## Fe6CuNi (P4/mmm)
EAM (force field) results
elastic constant C44: 106.4 GPa

## AlGaInN3 (Cm)
HSE06@PBE results
theoretical smallest direct gap: 2.347 eV

## ordered GaTe0.5Se0.5 (P-6m2), uniaxially strained by -2.4% along [11-20]
PBE+D3(BJ) results
electron effective mass: 0.08 m_e

## ordered Sn0.5Si1.5GeC (Cmm2), under an applied pressure of 7.5 GPa
PBE+D3(BJ) results
density of states within about 0.2 eV of the Fermi level: 0.198 states/eV per atom

## Mo2RuCuAl8 (Pmm2), -2% biaxial strain in the (001) plane
PET-OMAD-S (machine-learned potential) results
volume: 17.0 Å³/atom

## Ti3SnN4Cl4 (Cmm2)
PBE+D3(BJ) results
remark: doubtful
mean distance from the Sn site to its 4 nearest neighbours: 2.179 Å

## ordered FeW0.5Mo0.5O4 (P2), -0.8% equibiaxial strain in (010)
PBE results
magnetic moment: 0.67 μB/atom

## ordered W0.5Mo0.5STe (P-6m2), +0.8% equibiaxial strain in (0001)
rVV10 results
lowest optical phonon at the zone centre (negative if imaginary): 26.65 cm⁻¹

## Sn4Li9 (P63/mmc), -0.8% equibiaxial strain in (0001)
PBE results
strain normal to the (0001) plane: 0.053 %

## BaSe3 (P-421m), +3% uniaxial strain along [100]
LDA results
theoretical band gap: 0.71 eV
experimental value: unstrained BaSe3 (P-421m): band gap = 1.6 eV (powder, optical absorption edge)

## hexagonal perovskite MgCsCl3, ε = +1.5% along [0001], all other strain components zero
HSE03 results
theoretical band gap: 6.15 eV
experimental value: unstrained MgCsCl3 (P63/mmc): band gap = 8.5 eV

## ordered In0.75Ga0.25Se0.75S0.25, sheet, -1.2% equibiaxial in-plane strain
PBE results
hole mass (harmonic mean over directions): 0.293 m_e